Benchmark for KBa4Sb3O (I4/mcm)

Lattice constant c
- calculated, r²SCAN: 16.68 Å
- calculated, PBE: 16.76 Å
- lab: 16.594 Å

Lattice constant a
- calculated, PBE: 8.933 Å
- calculated, r²SCAN: 8.905 Å
- lab: 8.824 Å